Computed values

Compound	Space group	System	Functional	Computed band-gap energy [eV]	observed
SnSeS	Imma	(110) slab, 8.0 Å film	PBEsol	0.67	SnSeS (alloy, P-3m1): band gap = 1.59 eV (nanostructure, diffuse reflectance)
ordered W$_{0.5}$Mo$_{0.5}$S$_2$	Cm	sheet, 1 layer	LAK	1.97	W0.5Mo0.5S2 (alloy, P63/mmc): band gap = 2.2 eV (1 layer, 300 K, scanning tunnelling spectroscopy)